Calculated properties

## AlLaSc2O6 (#146)
HSE03 results
computed band gap: 5.6 eV

## W (Im-3m), -1% biaxial strain in the (110) plane
DFT (PBEsol) results
density of states within about 0.2 eV of the Fermi level: 0.452 states/eV per atom
mean Fermi velocity: 8.343 10⁵ m/s
energy relative to the unstrained cell: 5.378 meV/atom
mean in-plane stress, positive in tension: -5.779 GPa

## BiSn2PCl2, freestanding sheet
PBEsol+D3(BJ) results
remark: doubtful: it includes the strain energy of another functional's geometry
formation energy: -0.2 eV/atom

## SnCu2Ag (#25)
DFT (PBEsol) results
lattice constant a: 4.416 Å
lattice constant b: 5.593 Å
lattice constant c: 4.989 Å
density: 9.532 g/cm³
mean distance to the nearest neighbour: 2.718 Å
shortest distance from Ag to its first shell of neighbours: 2.695 Å

## Cu3InO2 (#51)
PBE+D3(BJ) results
density of states within about 0.4 eV of the Fermi level: 0.165 states/eV per atom

## Al3B3N5P (#38)
rev-vdW-DF2 results
lattice constant a: 6.174 Å
lattice constant b: 2.730 Å
lattice constant c: 16.28 Å
density: 2.595 g/cm³
mean distance to the nearest neighbour: 1.609 Å

## TiMoCSn (#25), under 3 GPa
DFT (PBEsol) results
volume: 17 Å³/atom

## Cs2Pb2Br5I (Cmmm)
PET-OMat-S (machine-learned potential) results
remark: without LO-TO splitting
highest zone-center phonon frequency: 144 cm-1

## PbSi5C3Ge3 (#156)
DFT (PBEsol) results
lattice constant a: 3.068 Å
lattice constant c: 22.78 Å
density: 5.381 g/cm³
mean distance to the nearest neighbour: 2.214 Å

## ordered Zr0.25Ti0.75O2 (#10)
r2SCAN meta-GGA results
lowest optical phonon at the zone centre (negative if imaginary): -117.9 cm⁻¹
mean electronic relative permittivity: 6.387
long-wavelength refractive index (mean over directions): 2.527

## HfSiO4 (#164)
HSE06@PBE results
computed band gap: 5.4 eV
experimental value: HfSiO4 (amorphous): band gap = 6.0 eV

## TiCrN2 (#123)
SevenNet-l3i5 (machine-learned potential) results
elastic constant C44: 61.91 GPa
Poisson's ratio (Hill average): 0.324
longitudinal speed of sound in a polycrystal: 7.645 km/s
transverse speed of sound in a polycrystal: 3.903 km/s
elastic Debye temperature: 619.6 K

## ordered NiSi0.75Ge0.25 (#6), -3.6% (010) biaxial strain, out-of-plane dimension fixed
DFT (PBEsol) results
mean distance to the nearest neighbour: 2.240 Å
shortest distance from Ge to its first shell of neighbours: 2.281 Å
longest distance from Ge to its first shell of neighbours: 2.652 Å

## Ba2CoMoO6 (Fm-3m), +1% biaxial strain in the (001) plane
SevenNet-l3i5 (machine-learned potential) results
volume: 14 Å³/atom
experimental value: unstrained Ba2CoMoO6 (Fm-3m): volume = 13.22 Å³/atom (diffraction)

## Cr2O3 (R-3c), -0.5% biaxial strain in the (11-20) plane
DFT (PBEsol) results
strain normal to the (11-20) plane: 0.540 %

## CuPdCo (#156)
r2SCAN meta-GGA results
remark: doubtful: it includes the strain energy of another functional's geometry
formation energy: 0.1 eV/atom

## Mn4LiNaS8 (#216), +1% (110) biaxial strain
DFT (PBEsol) results
volume: 17 Å³/atom

## GeMoS2Se2 (#8)
rev-vdW-DF2 results
formation energy: -0.3 eV/atom

## Na2MnSnTe4 (Cm), +3.6% shear strain between [010] and [100]
DFT-LDA results
net magnetic moment: 0.5 μB/atom

## Ni2FeMn (#119), [100] axis strained uniaxially by +1.5%
DFT (PBEsol) results
remark: not the ground state; doubtful: the cells may be in different spin or electronic states, so their differences needn't come from the stated change
lattice constant c: 7.320 Å
density: 8.457 g/cm³
mean distance to the nearest neighbour: 2.474 Å
shortest distance from Mn to its first shell of neighbours: 2.474 Å
longest distance from Mn to its first shell of neighbours: 2.542 Å
mean transverse strain: 3.763 %

## ScBSb2 (#156)
DFT-LDA results
lowest optical phonon at the zone centre (negative if imaginary): -28.17 cm⁻¹

## Au
DFT (PBE) results
bulk modulus: 141 GPa
experimental value: bulk modulus = 171 GPa (fcc, 298 K, from elastic constants)

## Zr2Hf2Se4Te3S, freestanding sheet, uniaxially strained by +2% along a shortest lattice vector
HSE06 hybrid DFT results
remark: doubtful: the step to a band edge, which was taken from another method's bands, may not hold here
computed band gap: 0.2 eV

## MnPS3 (C2/m), +1.6% biaxial strain in the (001) plane, other dimensions held
rev-vdW-DF2 results
largest spin moment on one atom: 4.187 μB
energy relative to the unstrained cell: 3.867 meV/atom
mean in-plane stress, positive in tension: 2.033 GPa
experimental value: unstrained MnPS3 (C2/m): ordered moment = 4.43 μB (for Mn, by neutron diffraction)